With r²SCANh, we obtain for tetragonal La2MoO6 in I-42m, no. 121 a calculated smallest direct gap of 4.98 eV, a D_calc of 5.26 g/cc and a formation energy with respect to competing phases of 84 meV per atom. Experimentally, it has a band gap of 3.65 eV (powder, absorption edge from reflection spectrum).
Calculations on trigonal BaI2 in P-3m1, no. 164 with rev-vdW-DF2 yield a formation energy from the elements of -1.78 eV per atom. Experiment gives BaI2 (Pnma) a formation enthalpy of -602 kJ/mol, or -2.08 eV/atom (298 K).